Calculated properties

Calculations on TiNbCAl (R3m) with GGA-PBEsol yield an electronic density of states near the Fermi level (within about 0.2 eV) of 0.299 states/eV per atom and a Fermi-surface average of vF of 3.273 10⁵ m/s.
Calculations on fluorite CdF2 (Fm-3m) (on the lattice of CaF2) with SevenNet-0 (machine-learned potential) (remark: without LO-TO splitting) yield a highest-frequency Γ mode without LO–TO splitting of 266 cm-1. Experimentally, unstrained CdF2 (Fm-3m) has a highest zone-centre phonon of 315 cm⁻¹ (300 K, Raman scattering).
Calculations on Ba1 O6 Pb1 Zr2 (Amm2) (at 6 GPa) with HSE06@PBE yield a theoretical smallest valence-to-conduction band gap at the same k-point of 5.279 eV.
Calculations on a two-dimensional crystal of Cl2 Co1 with r2SCAN meta-GGA yield an IP of 6.91 eV.
With GGA-PBEsol, we obtain for Al5 Cu1 Ni2 Ru2 (P2/m) (-2.4% uniaxial strain along [001]) an electronic density of states near the Fermi level (within about 0.2 eV) of 0.364 states/eV per atom and an energy difference ΔE with respect to the unstrained lattice of 4.681 meV per atom.
Calculations on Ge3 P4 (Fd-3m) with HSE06 hybrid DFT yield a theoretical bandgap energy of 0.00 eV.
Calculations on famatinite-type Cu3AsSe4 (-1% biaxial strain in the (001) plane) with r2SCAN meta-GGA yield an εzz (z normal to the (001) plane) of 1.276 %.
With PBE+U, we obtain for Cr1 Cs3 O3 (P213) a formation energy per atom of -1.70 eV/atom.
Calculations on B2 WMo (Pm-3m) with GGA-PBE yield a formation energy per atom of -0.01 eV/atom.
Calculations on Ge1 O6 Si2 (C2) (+1.6% biaxial strain in the (010) plane) with MACE-MPA-0 (machine-learned potential) yield an energy difference ΔE with respect to the unstrained lattice of 2.481 meV per atom and an average in-plane stress (tensile positive) of 1.799 GPa.
With PET-OMat-S (machine-learned potential), we obtain for Al8 Mo1 Ti3 (Imm2) a compression modulus of 112 GPa.
Calculations on ZrS2 (P21/c) (+1.5% uniaxial strain along [001]) with GGA-PBE yield a mh* (harmonic average over directions) of 0.438 m_0.
Calculations on PtRu5 (P-3m1) with MACE-MPA-0 (machine-learned potential) yield an elastic modulus C44 of 157.0 GPa, a Poisson's ratio (Hill) of 0.248, a longitudinal sound velocity vl (polycrystalline) of 6.379 km/s, a transverse sound velocity vt of the polycrystalline aggregate of 3.693 km/s and a Debye temperature from elastic constants of 502.8 K.
Calculations on Ag1 Ga1 Se1 Te1 (P3m1) (-2.4% uniaxial strain along [0001], other dimensions held) with PBE+D3(BJ) yield an electronic density of states near the Fermi level (within about 0.2 eV) of 0.341 states/eV per atom and a Fermi-surface average of vF of 6.428 10⁵ m/s.
Calculations on SrPbZr2S6 (Pmm2) with r2SCAN meta-GGA (remark: doubtful) yield a mh* (harmonic average over directions) of 0.851 m_0.
With GGA-PBE, we obtain for L12 Fe3Ga (Pm-3m) a lowest optical-branch frequency at the BZ center (negative for an imaginary mode) of 185.2 cm-1.